{"compound": "monoclinic BiSb3Se2Te4", "space_group": "#8", "system": "-1.6% equibiaxial strain in (001)", "method": "PBEsol", "lattice parameter a [Å]": 19.76, "b-axis length [Å]": 4.139, "c [Å]": 7.365, "mass per unit volume [g/cm³]": 6.884, "⟨dNN⟩ [Å]": 2.950, "shortest bond length from Se to its first coordination sphere [Å]": 2.806}
{"compound": "cubic CoLaP", "space_group": "#198", "method": "PBE", "lattice parameter a [Å]": 6.092}
{"compound": "monoclinic In2Sc3N5", "space_group": "#12", "system": "-1.5% uniaxial strain parallel to [001]", "method": "PBE", "lattice parameter a [Å]": 10.68, "b-axis length [Å]": 3.269, "c [Å]": 7.837, "mass per unit volume [g/cm³]": 6.025, "⟨dNN⟩ [Å]": 2.249, "shortest bond length from N to its first coordination sphere [Å]": 2.223}
{"compound": "Li2MgPb", "space_group": "P63/mmc", "method": "PBEsol", "lattice parameter a [Å]": 4.861, "c [Å]": 8.631, "mass per unit volume [g/cm³]": 4.614, "⟨dNN⟩ [Å]": 2.832}
{"compound": "trigonal MoHfN2", "space_group": "#164", "method": "PBEsol", "lattice parameter a [Å]": 2.927, "c [Å]": 5.770, "mass per unit volume [g/cm³]": 11.73, "⟨dNN⟩ [Å]": 2.206}
{"compound": "MgO", "method": "PBEsol", "lattice parameter a [Å]": 4.210, "mass per unit volume [g/cm³]": 3.588, "⟨dNN⟩ [Å]": 2.105, "shortest bond length from O to its first coordination sphere [Å]": 2.105, "longest O–neighbour distance in the first coordination sphere [Å]": 2.105, "observed": "a = 4.2 Å (fcc), density 3.6 g/cm³ (periclase, 298 K)"}
{"compound": "orthorhombic Ti2SrBaO6", "space_group": "#25", "method": "PBEsol", "lattice parameter a [Å]": 3.935, "b-axis length [Å]": 7.865, "c [Å]": 3.971, "mass per unit volume [g/cm³]": 5.630, "⟨dNN⟩ [Å]": 2.084}
{"compound": "trigonal Cu3Se2Te", "space_group": "#156", "system": "+2% equibiaxial strain in (0001)", "method": "PBEsol", "lattice parameter a [Å]": 4.048, "c [Å]": 17.69, "mass per unit volume [g/cm³]": 6.299, "⟨dNN⟩ [Å]": 2.444, "shortest bond length from Cu to its first coordination sphere [Å]": 2.372, "longest Cu–neighbour distance in the first coordination sphere [Å]": 2.754}
{"compound": "rhombohedral InScN2", "space_group": "#166", "system": "+1% equibiaxial strain in (0001)", "method": "PBE", "lattice parameter a [Å]": 3.305, "c [Å]": 31.63, "mass per unit volume [g/cm³]": 6.254, "⟨dNN⟩ [Å]": 2.305, "shortest bond length from Sc to its first coordination sphere [Å]": 2.273, "longest Sc–neighbour distance in the first coordination sphere [Å]": 2.304}
{"compound": "trigonal Sb2PCl", "space_group": "#156", "system": "under 6 GPa pressure", "method": "PBEsol", "lattice parameter a [Å]": 3.661, "c [Å]": 22.98, "mass per unit volume [g/cm³]": 5.789, "⟨dNN⟩ [Å]": 2.742, "shortest bond length from P to its first coordination sphere [Å]": 2.534, "longest P–neighbour distance in the first coordination sphere [Å]": 2.597}
{"compound": "Ti3CoPd2Ge3", "space_group": "Amm2", "method": "PBE", "lattice parameter a [Å]": 3.732, "b-axis length [Å]": 11.46, "c [Å]": 6.386, "mass per unit volume [g/cm³]": 7.699, "⟨dNN⟩ [Å]": 2.496}
{"compound": "monoclinic Ti3HfSi4", "space_group": "#6", "system": "-3% uniaxial strain parallel to [100]", "method": "PBEsol", "lattice parameter a [Å]": 4.884, "b-axis length [Å]": 3.672, "c [Å]": 6.631, "mass per unit volume [g/cm³]": 6.067, "⟨dNN⟩ [Å]": 2.469, "shortest bond length from Hf to its first coordination sphere [Å]": 2.560}
{"compound": "trigonal MoTaSTe3", "space_group": "#156", "system": "-1.2% uniaxial strain parallel to [1-100]", "method": "rev-vdW-DF2", "lattice parameter a [Å]": 3.481, "c [Å]": 13.64, "mass per unit volume [g/cm³]": 7.961, "⟨dNN⟩ [Å]": 2.650, "shortest bond length from S to its first coordination sphere [Å]": 2.469, "longest S–neighbour distance in the first coordination sphere [Å]": 2.483}
{"compound": "Cu4MgSi", "space_group": "P-6m2", "system": "at 10 GPa", "method": "PBEsol", "lattice parameter a [Å]": 4.059, "c [Å]": 4.940, "mass per unit volume [g/cm³]": 7.223, "⟨dNN⟩ [Å]": 2.373, "mean distance between the silicon site and the 11 closest atoms [Å]": 2.528}
{"compound": "tetragonal Al3RuTi2", "space_group": "#119", "system": "-1.2% equibiaxial strain in (001)", "method": "PBEsol", "lattice parameter a [Å]": 3.976, "c [Å]": 22.93, "mass per unit volume [g/cm³]": 5.089, "⟨dNN⟩ [Å]": 2.666, "shortest bond length from Al to its first coordination sphere [Å]": 2.593, "longest Al–neighbour distance in the first coordination sphere [Å]": 2.911}
{"compound": "RuMn3O8", "space_group": "Pm", "method": "PBE", "remark": "not the ground state; doubtful", "lattice parameter a [Å]": 4.741, "b-axis length [Å]": 2.902, "c [Å]": 9.343, "mass per unit volume [g/cm³]": 5.088, "⟨dNN⟩ [Å]": 1.909, "interaxial angle β in the conventional cell [degrees]": 90.13}
{"compound": "monoclinic VFe2Ag3O6", "space_group": "#12", "method": "PBE+U", "lattice parameter a [Å]": 5.367, "b-axis length [Å]": 3.070, "c [Å]": 18.77, "interaxial angle β in the conventional cell [degrees]": 90.40}
{"compound": "monoclinic Ni3CoSi4", "space_group": "#6", "method": "PBE", "lattice parameter a [Å]": 5.222, "b-axis length [Å]": 3.235, "c [Å]": 5.729, "mass per unit volume [g/cm³]": 5.960, "⟨dNN⟩ [Å]": 2.280, "interaxial angle β in the conventional cell [degrees]": 90.14}
{"compound": "monoclinic NbTaLi2O6", "space_group": "#5", "system": "+2.4% uniaxial strain parallel to [010]", "method": "PBEsol", "lattice parameter a [Å]": 4.998, "b-axis length [Å]": 9.825, "c [Å]": 5.042, "mass per unit volume [g/cm³]": 5.246, "⟨dNN⟩ [Å]": 1.973, "shortest bond length from Li to its first coordination sphere [Å]": 2.047}
{"compound": "Sc4InN5", "space_group": "R-3m", "system": "-1.5% biaxial strain in the (0001) plane", "method": "PBEsol", "lattice parameter a [Å]": 3.145, "c [Å]": 39.07, "mass per unit volume [g/cm³]": 5.428, "⟨dNN⟩ [Å]": 2.224, "shortest bond length from In to its first coordination sphere [Å]": 2.282, "longest In–neighbour distance in the first coordination sphere [Å]": 2.282}
{"compound": "trigonal AlGaInSb3", "space_group": "#156", "system": "+1.2% uniaxial strain parallel to [11-20]", "method": "PBEsol", "lattice parameter a [Å]": 4.434, "c [Å]": 10.83, "mass per unit volume [g/cm³]": 5.151, "⟨dNN⟩ [Å]": 2.684, "shortest bond length from Sb to its first coordination sphere [Å]": 2.644, "longest Sb–neighbour distance in the first coordination sphere [Å]": 2.819}
{"compound": "rhombohedral AlGa3N4", "space_group": "#166", "system": "+1.5% equibiaxial strain in (0001)", "method": "PBE", "lattice parameter a [Å]": 3.030, "c [Å]": 29.16, "mass per unit volume [g/cm³]": 6.279, "⟨dNN⟩ [Å]": 2.121, "shortest bond length from Al to its first coordination sphere [Å]": 2.090, "longest Al–neighbour distance in the first coordination sphere [Å]": 2.090}
{"compound": "orthorhombic W2TaZrSi8", "space_group": "#21", "method": "PBEsol", "lattice parameter a [Å]": 8.410, "b-axis length [Å]": 8.613, "c [Å]": 4.737, "mass per unit volume [g/cm³]": 8.368, "⟨dNN⟩ [Å]": 2.527, "shortest bond length from Ta to its first coordination sphere [Å]": 2.565}
{"compound": "Ba2SnTiO6", "space_group": "P4/mmm", "system": "at 6 GPa", "method": "r2SCAN", "lattice parameter a [Å]": 4.029, "c [Å]": 8.027, "mass per unit volume [g/cm³]": 6.845, "⟨dNN⟩ [Å]": 2.150, "shortest bond length from Sn to its first coordination sphere [Å]": 2.015, "longest Sn–neighbour distance in the first coordination sphere [Å]": 2.076}
{"compound": "K2NiVF7", "space_group": "Imma", "method": "PBE+U", "lattice parameter a [Å]": 7.640, "b-axis length [Å]": 10.72, "c [Å]": 8.084}
{"compound": "CuGaSSe", "space_group": "P3m1", "method": "PBE", "lattice parameter a [Å]": 3.937, "c [Å]": 6.412, "mass per unit volume [g/cm³]": 4.712, "⟨dNN⟩ [Å]": 2.355, "shortest bond length from Ga to its first coordination sphere [Å]": 2.386, "longest Ga–neighbour distance in the first coordination sphere [Å]": 2.472}
{"compound": "h-BN", "space_group": "#194", "system": "+1.6% uniaxial strain parallel to [1-100]", "method": "rev-vdW-DF2", "lattice parameter a [Å]": 2.538, "c [Å]": 6.555, "mass per unit volume [g/cm³]": 2.276, "⟨dNN⟩ [Å]": 1.454, "shortest bond length from B to its first coordination sphere [Å]": 1.454, "longest B–neighbour distance in the first coordination sphere [Å]": 1.467, "observed": "unstrained BN (h-BN, P63/mmc): density 2.27 g/cm³; unstrained BN (hexagonal (h-BN), P63/mmc): a = 2.504, c = 6.666 Å"}
{"compound": "C15 Pt2Ca", "space_group": "#227", "method": "PBE", "lattice parameter a [Å]": 7.710, "mass per unit volume [g/cm³]": 12.47, "⟨dNN⟩ [Å]": 2.883, "observed": "a = 7.629 Å (powder)"}
{"compound": "trigonal GaInSSe", "space_group": "#156", "system": "-3% equibiaxial strain in (0001)", "method": "PBE+D3(BJ)", "lattice parameter a [Å]": 3.703, "c [Å]": 16.32, "mass per unit volume [g/cm³]": 5.064, "⟨dNN⟩ [Å]": 2.481, "shortest bond length from Se to its first coordination sphere [Å]": 2.462, "longest Se–neighbour distance in the first coordination sphere [Å]": 2.591}
{"compound": "trigonal Mg3HgS2Se2", "space_group": "#156", "method": "r2SCAN", "lattice parameter a [Å]": 4.155, "c [Å]": 13.50, "mass per unit volume [g/cm³]": 4.077, "⟨dNN⟩ [Å]": 2.500, "shortest bond length from Hg to its first coordination sphere [Å]": 2.566, "longest Hg–neighbour distance in the first coordination sphere [Å]": 2.667}
{"compound": "PbSn", "space_group": "I-4m2", "method": "PBE", "lattice parameter a [Å]": 6.117, "c [Å]": 3.306, "mass per unit volume [g/cm³]": 8.749, "⟨dNN⟩ [Å]": 3.168, "shortest bond length from Pb to its first coordination sphere [Å]": 3.168, "longest Pb–neighbour distance in the first coordination sphere [Å]": 3.306}
{"compound": "rhombohedral SbFeSe3", "space_group": "#146", "system": "+0.8% uniaxial strain parallel to [11-20]", "method": "PBEsol", "lattice parameter a [Å]": 6.724, "c [Å]": 16.84, "mass per unit volume [g/cm³]": 6.224, "⟨dNN⟩ [Å]": 2.482, "shortest bond length from Se to its first coordination sphere [Å]": 2.408, "longest Se–neighbour distance in the first coordination sphere [Å]": 2.864}